DFT results

With PET-OMAD-S (machine-learned potential), we obtain for HfZr7Si8 (space group Cm) a formation energy of -1.0 eV per atom.

Calculations on Mg2AlTaO6 (space group R3) with RPA@r²SCAN yield a formation energy of -3.1 eV per atom.

With DFT-PBEsol, we obtain for CsFe2Bi2 (space group I4/mmm, No. 139) a formation energy of 0.1 eV per atom.

With PET-MAD-S 1.6 (machine-learned potential), we obtain for In7AlP8 (space group Pmm2, No. 25) a formation energy of 0.0 eV per atom.

Calculations on Ti10PdPt (space group C2/m, No. 12) with TM yield a formation energy of -0.2 eV per atom.

Calculations on Mg3CdHfO6 (space group R3m, No. 160) with MACE-MPA-0 (machine-learned potential) yield a formation energy of -2.4 eV per atom.

With DFT-PBEsol, we obtain for delta′-dititanium nitride a formation energy of -1.5 eV per atom. Measurements on Ti2N (P42/mnm) find a formation enthalpy of -1.373 eV/atom (handbook value quoted as experimental).

With DFT-HSE06, we obtain for Ca6SbP5 (space group P31m, No. 157) a formation energy of -1.1 eV per atom.

Calculations on HfTaMo2O8 (space group C2/m, No. 12) with DFT-r2SCAN yield a formation energy of -2.7 eV per atom.

Calculations on PbZnTe2 (space group Amm2, No. 38) with rev-vdW-DF2 yield a formation energy of -0.2 eV per atom.

With DFT-r2SCAN, we obtain for Cs3NbO4 (space group Imm2, No. 44) a formation energy of -2.4 eV per atom.

With DFT-r2SCAN, we obtain for TaRhPtZn (space group I-4m2) a formation energy of -0.7 eV per atom.